Simulation summary

K2HgZnH4 (I-42m)
functional: r²SCAN
formation energy: -0.2 eV/atom

CoGaAl (Cmmm)
functional: r²SCAN
formation energy: -0.3 eV/atom

Pd₂InF₇ (P2₁/c)
functional: r²SCAN
formation energy: -1.9 eV/atom

ZnFeO(PO₄) (C2/c)
functional: r2SCAN+U
formation energy: -2.1 eV/atom

NaV₃S₆ (P1̄)
functional: r²SCAN
formation energy: -1.2 eV/atom

LiBa₂Al(BF₄)₂F₆ (R3)
functional: r²SCAN
formation energy: -3.7 eV/atom

CsClO4 (I41/amd)
functional: r²SCAN
formation energy: -0.8 eV/atom
experiment: CsClO4 (Pnma): formation enthalpy -443 kJ/mol (at 298 K)

ScCoNi3As4 (P21/m)
functional: r2SCAN+rVV10
formation energy: -0.5 eV/atom

CaCo₃Fe₈O₁₆ (R3m)
functional: r2SCAN+U
formation energy: -1.7 eV/atom

In2Al3N5 (P63mc)
functional: r²SCAN
formation energy: -0.9 eV/atom

ThNI (R-3m)
functional: vdW-DF-cx
formation energy: -1.8 eV/atom

Lu2NiO4 (P21)
functional: r2SCAN+U
formation energy: -3.1 eV/atom

Al₄O₅ (P1̄)
functional: r²SCAN
formation energy: -3.0 eV/atom

LaAl₄Si₃ (P6̄m2)
functional: r²SCAN
formation energy: -0.1 eV/atom

W₇Ge₃ (P4/mmm)
functional: r²SCAN
formation energy: 0.2 eV/atom

alpha-PbO2-type SnO2 (Pbcn), no spin
functional: r2SCAN+rVV10
formation energy: -1.9 eV/atom
experiment: SnO2 (tetragonal, P42/mnm): formation enthalpy -580.7 kJ/mol (298 K)